Calculated properties

At the DD-r2SCANH level, MgSiPAs (I212121) shows a calculated smallest direct gap of 2.116 eV.
At the vdW-DF level, AlGeTe2 (R-3m) shows a lowest optical phonon at the zone centre (negative if imaginary) of -61.83 cm⁻¹.
According to r2SCAN0, PbSi4C5 (I-4m2) has a calculated band gap of 2.59 eV.
At the PET-MAD-S 1.6 (machine-learned potential) level, Zr3Se5Te (P3m1) (remark: doubtful: it includes the strain energy of another functional's geometry) shows a formation energy of -1.49 eV per atom.
According to HISS, WMo2Se2Te4 (P3m1) has a calculated smallest direct gap of 0.843 eV.
At the PET-OMAD-S (machine-learned potential) level, xenotime-type LuAsO4 shows an elastic constant C44 of 46.14 GPa, a highest zone-centre vibration of the computed cell of 830.9 cm⁻¹, a Poisson's ratio (Hill average) of 0.298, a longitudinal speed of sound in a polycrystal of 5.371 km/s, a transverse speed of sound in a polycrystal of 2.883 km/s and an elastic Debye temperature of 407.0 K.
According to PBEsol, Fr2KSbH2F4 (I4/mmm) has a volume of 21.4 Å³ per atom.
According to PBEsol, ScGaAl2N4 (Cmmm) (uniaxial strain ∥ [100]: -0.75%) has an energy relative to the unstrained cell of 0.645 meV/atom and a uniaxial stress, positive in tension of -2.974 GPa.
At the MACE-MPA-0 (machine-learned potential) level, La2RhSe (P4/mmm) shows a shear modulus (Hill average) of 25.28 GPa, a Young's modulus (Hill average) of 67.03 GPa, an elastic constant C11 of 91.46 GPa, an elastic constant C12 of 63.40 GPa, an elastic constant C13 of 37.51 GPa and an elastic constant C33 of 117.8 GPa.
At the PBEsol level, Ba4In2AlGaO10 (Imm2) (remark: doubtful) shows a hole mass (harmonic mean over directions) of 0.697 m_e.
At the PBEsol level, BaSrO4 (Cmmm) ((100) biaxial strain, ε = -1%) shows a calculated smallest direct gap of 2.379 eV.
According to PBEsol, MgCd2Zn3Se6 (Pmm2) has a formation energy of -0.71 eV per atom.
At the PBEsol level, YPb2 (Cmcm) (+1.5% biaxial strain in the (100) plane, other dimensions held) (remark: without LO-TO splitting) shows a highest zone-center phonon frequency of 145 cm⁻¹.
At the r²SCAN level, Zr3N4 (C2/m) shows a calculated smallest direct gap of 1.163 eV. Experiment gives Zr3N4 (cubic (c-Zr3N4), I-43d) a band gap of 1.6 eV.
At the CHGNet 0.3.0 (machine-learned potential) level, VRuO4 (Cmmm) (at the lattice parameters of TaRuO4) (remark: without LO-TO splitting) shows a highest zone-center phonon frequency of 462 cm⁻¹.
At the r2SCANh level, rocksalt MgTe ((001) biaxial strain, ε = +1%) shows a calculated band gap of 1.30 eV. Experiment gives unstrained MgTe (F-43m) a band gap of 3.6 eV.